{"compound": "tetragonal manganese disilicide", "space_group": "P4/mmm, No. 123", "method": "SevenNet-l3i5 (machine-learned potential)", "elastic tensor component C44 [GPa]": 26.99, "Poisson's ratio (Hill)": 0.427, "polycrystalline longitudinal elastic wave velocity vl [km/s]": 7.382, "isotropic aggregate VS [km/s]": 2.632, "Debye temperature from elastic constants [K]": 378.8}
{"compound": "A15 Ta3Au", "method": "LDA", "electronic density of states near the Fermi level (within about 0.2 eV) [states/eV per atom]": 1.378}
{"compound": "SrZnO2", "space_group": "R-3m", "system": "at 12 GPa", "lab value": "SrZnO2 (Pnma) at ambient pressure: volume 13.90 Å³/atom (diffraction)", "method": "SCAN+rVV10", "cell volume per atom [Å³ per atom]": 16.1}
{"compound": "monoclinic ordered Zr0.5Ti0.5S2Br2", "space_group": "C2, No. 5", "method": "rVV10", "cell volume per atom [Å³ per atom]": 25.6}
{"compound": "monoclinic Ta4Pt", "space_group": "C2/m, No. 12", "method": "HSE06", "isotropic aggregate VS [km/s]": 2.143, "Debye temperature from elastic constants [K]": 277.1}
{"compound": "Au2CS3", "space_group": "P21/m", "method": "HSE06+D3(BJ)", "enthalpy of formation [eV per atom]": 0.15}
{"compound": "NiZnSn2O6", "space_group": "R3", "method": "AM05", "magnetic moment per atom [Bohr magnetons per atom]": 0.20}
{"compound": "tetragonal PdSi2", "space_group": "I4/mcm, No. 140", "system": "in the unit cell of CoSi2", "method": "r²SCAN", "wavenumber of the lowest-lying optical phonon at the Brillouin zone centre (negative if imaginary) [1/cm]": -97.02}
{"compound": "tetragonal SrScSb", "space_group": "I4/mmm, No. 139", "method": "LDA", "electronic density of states near the Fermi level (within about 0.2 eV) [states/eV per atom]": 1.319}
{"compound": "InAlSe3", "space_group": "Cc", "method": "B1WC", "computed band gap [eV]": 2.15}
{"compound": "orthorhombic AlB2PAs2", "space_group": "Imm2, No. 44", "method": "r²SCAN", "electron effective mass [mₑ]": 0.36}
{"compound": "RbB2NbO6", "space_group": "R-3", "system": "on the lattice of KB2NbO6", "method": "AM05", "computed minimum vertical band gap [eV]": 2.528}
{"compound": "Mg4Se3Te", "space_group": "Cm", "system": "-0.5% uniaxial strain along [010]", "method": "LDA", "strain-induced change in total energy [meV/atom]": 0.087, "uniaxial stress (+ tensile, − compressive) [GPa]": -0.201}
{"compound": "rhombohedral B4PAs2Sb", "space_group": "R3m, No. 160", "system": "(11-20) biaxial strain, ε = +0.5%", "method": "GFN1-xTB (tight binding)", "cell volume per atom [Å³ per atom]": 13.7}
{"compound": "orthorhombic ScCoNi2B2", "space_group": "Cccm, No. 66", "method": "MACE-MPA-0 (machine-learned potential)", "bulk modulus K [GPa]": 206}
{"compound": "orthorhombic In5GaP5Sb", "space_group": "Pmm2, No. 25", "method": "HSE06", "remark": "doubtful: it includes the strain energy of another functional's geometry", "enthalpy of formation [eV per atom]": -0.30}